{"compound": "wurtzite GaAs", "space_group": "P63mc, hexagonal", "experiment": "GaAs (F-43m): Poisson's ratio 0.25, longitudinal speed of sound 5.2 km/s (293 K), transverse speed of sound 3.35 km/s (300 K); GaAs (zinc blende, F-43m): microindentation hardness 721 kgf/mm² (20 g load, PMT-3 microhardness tester)", "method": "DFT-PBE", "single-crystal elastic constant C33 [GPa]": 138.2, "single-crystal elastic constant C44 [GPa]": 32.44, "Poisson's ratio νH in the Hill approximation": 0.229, "calculated Vickers hardness (empirical relation) [GPa]": 6.029, "vL (polycrystal) [km/s]": 4.742, "vt (polycrystal) [km/s]": 2.811}
{"compound": "calcium sulfide CaS", "space_group": "Fm-3m, cubic", "system": "on the lattice of CaSe", "method": "DFT-PBE", "hole eff. mass (directional harmonic avg.) [mₑ]": 0.547}
{"compound": "As3Sb", "space_group": "Pm, monoclinic", "method": "DFT-PBEsol", "theoretical density [g/cm^3]": 6.175, "mean nearest-neighbor separation [Å]": 2.580, "unit-cell parameter a [Å]": 4.165, "cell parameter along the b axis [Å]": 3.918, "c-axis lattice parameter [Å]": 5.729, "conventional unit-cell parameter β [deg]": 94.61}
{"compound": "zirconium sulfide ZrS2", "space_group": "Pca21, orthorhombic", "method": "DFT-HSE06", "calculated minimum direct energy gap [eV]": 1.997}
{"compound": "Ga2O3", "space_group": "Pbcn", "system": "+1.2% biaxial strain in the (001) plane", "experiment": "unstrained Ga2O3 (C2/m): band gap 4.8 eV (approximate)", "method": "HSE06@PBE", "calculated VBM–CBM gap [eV]": 3.85}
{"compound": "BN", "system": "sheet, +2% biaxial strain in its plane", "method": "DFT-HSE06", "electron affinity χ [eV]": 1.02}
{"compound": "hafnium molybdenum nitride HfMoN2", "space_group": "P-6m2, hexagonal", "system": "+4.5% shear strain between [11-20] and [1-100]", "method": "MACE-MPA-0 (machine-learned potential)", "strain energy per atom [meV per atom]": -4.292, "shear stress σs [GPa]": -1.308}
{"compound": "magnesium zinc selenide MgZn2Se3", "space_group": "Imm2, orthorhombic", "system": "+4.5% uniaxial strain along [001], other dimensions held", "method": "HSE06@PBE", "calculated minimum direct energy gap [eV]": 2.407}
{"compound": "palladium platinum nickel silicide PdPt2NiSi4", "space_group": "Pm, monoclinic", "method": "MACE-MPA-0 (machine-learned potential)", "Hill shear modulus [GPa]": 70.97, "isotropic Young's modulus in the Voigt–Reuss–Hill (VRH) scheme [GPa]": 187.1, "Poisson's ratio νH in the Hill approximation": 0.318, "vL (polycrystal) [km/s]": 5.249, "vt (polycrystal) [km/s]": 2.712, "θD from elastic constants [K]": 371.9}
{"compound": "tantalum molybdenum sulfide TaMo3S8", "space_group": "Imm2, orthorhombic", "system": "-0.5% uniaxial strain along [001]", "method": "GFN1-xTB (tight binding)", "mean atomic volume [Å³ per atom]": 17.4}
{"compound": "Pd", "space_group": "Im-3m", "method": "EAM (force field)", "structural energy difference ΔE relative to the fcc phase [meV per atom]": 25.81}
{"compound": "β-Si3N4", "system": "at 2 GPa", "experiment": "Si3N4 (P63/m) at ambient pressure: volume 10.39 Å³/atom (150 K, diffraction)", "method": "GFN1-xTB (tight binding)", "mean atomic volume [Å³ per atom]": 11.2}
{"compound": "rubidium lutetium fluoride RbLuF4", "space_group": "R-3m, rhombohedral", "method": "DFT-PBE", "mean atomic volume [Å³ per atom]": 17.1}
{"compound": "Al3In2BN6", "space_group": "P3m1, trigonal", "method": "DFT-PBE", "E_form [eV/atom]": -0.50}
{"compound": "SnGe3Se4", "space_group": "Cmmm", "method": "PBE0", "calculated VBM–CBM gap [eV]": 0.00}
{"compound": "tantalum vanadium nitride TaVN2", "space_group": "Amm2, orthorhombic", "method": "MACE-MPA-0 (machine-learned potential)", "E_form [eV/atom]": -0.97}